Simulation summary

We ran PBEsol on CaLaAgGa intermetallic (space group F-43m, #216) and found that its bulk modulus is 53 GPa.
When SrLaAg2Ga2 intermetallic (space group P-3m1, #164) is calculated with SevenNet-l3i5 (machine-learned potential), the volume is 26 Å³ per atom.
When K2LiF3 (potassium lithium fluoride) (space group C2/c, #15) is calculated with LDA, the calculated band gap is 5.4 eV.
We ran r2SCAN on rock salt ZrC and found that its lattice constant a is 4.711 Å, its density is 6.557 g/cm³, its mean distance to the nearest neighbour is 2.356 Å, its shortest distance from C to its first shell of neighbours is 2.356 Å and its longest distance from C to its first shell of neighbours is 2.356 Å. In experiments on it, a = 4.696 Å (polycrystal, 97.3% dense, XRD with Si internal standard) and the density is 6.46 g/cm³ (fcc).
When Mo3Ge4Si2 (space group C222) is calculated with PBEsol, the volume is 14 Å³ per atom.
We ran MACE-MPA-0 (machine-learned potential) on BaAg2SiSTe3 (space group Cm, #8) and found that its volume is 31 Å³ per atom.
We ran HSE06 on GaAlIn2As2PSb (space group Pm) and found that its formation energy is -0.3 eV per atom.
When GaAl2B2N5 (space group Imm2, #44) is calculated with PET-OMAD-S (machine-learned potential), the bulk modulus is 245 GPa.
When Heusler NbNi2Ga is calculated with N12, the density of states within about 0.2 eV of the Fermi level is 0.575 states/eV per atom and the mean Fermi velocity is 3.250 10⁵ m/s.
We ran PBEsol on Ba3Mg2CdO6 (barium magnesium cadmium oxide) (space group C2, #5) and found that its mean electron effective mass is 0.43 electron masses.
When In3GaP2As2 (space group Amm2, #38) (+3.38% shear strain between [100] and [010]) is calculated with PBEsol, the lowest optical phonon at the zone centre (negative if imaginary) is 43.43 cm⁻¹.
When HfRu2In intermetallic (space group P4/mmm, #123) is calculated with optB88-vdW, the density of states within about 0.2 eV of the Fermi level is 0.589 states/eV per atom and the mean Fermi velocity is 4.127 10⁵ m/s.
We ran r2SCAN on KCaClBr2 (space group Cmcm, #63) and found that its static dielectric constant is 6.
We ran r2SCAN+SOC on MgCaAuAg (space group F-43m) and found that its formation energy is -0.5 eV per atom.
We ran LDA on ZrTiNi2Cu2In2 (space group P-4m2, #115) (remark: doubtful: it includes the strain energy of another functional's geometry) and found that its formation energy is -0.3 eV per atom.
We ran evGW@r2SCAN on GaAlS2Se (space group Cm, #8) (+2.4% uniaxial strain along [010], other dimensions held) and found that its calculated smallest direct gap is 3.926 eV.
We ran PET-OMat-S (machine-learned potential) on HfNb2 intermetallic (space group P-62m, #189) and found that its volume is 20 Å³ per atom.
We ran LDA on ZrTi3P2Se4 (space group Pm, #6) (remark: doubtful: it includes the strain energy of another functional's geometry) and found that its formation energy is -1.2 eV per atom.
We ran MS1 on AlBP2 (space group Pmc21, #26) and found that its calculated band gap is 1.0 eV.
When ScBrCl2 (space group P1, #1) is calculated with r2SCAN (remark: doubtful: it includes the strain energy of another functional's geometry), the energy of mixing from ScBr3 and ScCl3 in the R-3 structure is 2.278 meV/atom.
We ran r2SCAN on Fe3Al intermetallic (space group Fm-3m, #225) (+2% biaxial strain in the (001) plane, other dimensions held) and found that its net magnetic moment is 1.9 μB per atom. Experimentally, unstrained Fe3Al (Fm-3m) has a saturation moment per atom of 1.3 μB.
When Hg2Zn4S3Se3 (space group P3m1, #156) is calculated with PBEsol, the calculated smallest direct gap is 0.472 eV.
When LiYS2 (lithium yttrium sulfide) (space group P3m1, #156) is calculated with v2-sregTM, the calculated band gap is 2.8 eV.
When BaLaZnIn3 intermetallic (space group P3m1, #156) is calculated with HSE12, the calculated band gap is 0.0 eV.
When ordered AlAs0.5Sb0.5 (space group C222, #21) is calculated with TPSSh, the calculated band gap is 1.7 eV.
We ran AM05 on Ti6Cd2Cu intermetallic (space group Fmmm, #69) (remark: doubtful: it includes the strain energy of another functional's geometry) and found that its energy of mixing from Ti2Cd and Ti2Cu in the I4/mmm structure is 37.53 meV/atom.
When LaGe2 (space group I41/amd) (on the lattice of LaSi2) is calculated with LDA (remark: without LO-TO splitting), the highest zone-center phonon frequency is 285 cm⁻¹.
We ran r2SCAN on ordered Cd0.5Mg0.5S (space group Pmn21, #31) (+1.2% uniaxial strain along [001]) and found that its lowest optical phonon at the zone centre (negative if imaginary) is 49.54 cm⁻¹, its mean electronic relative permittivity is 4.516 and its long-wavelength refractive index (mean over directions) is 2.125.
We ran r2SCAN+D4 on In2Al5Sb4As3 (space group R3m) (at 1 GPa) and found that its volume is 27 Å³ per atom.
We ran PET-OMAD-S (machine-learned potential) on SrZrAg2Zn2 intermetallic (space group P-3m1, #164) and found that its volume is 21 Å³ per atom.
We ran WC on In2GaP3 (space group R3) and found that its hole mass (harmonic mean over directions) is 0.163 m_e.
We ran r2SCAN on ZrSiC2 (space group P3m1, #156) (at 5 GPa) and found that its change in volume is -2.828 %.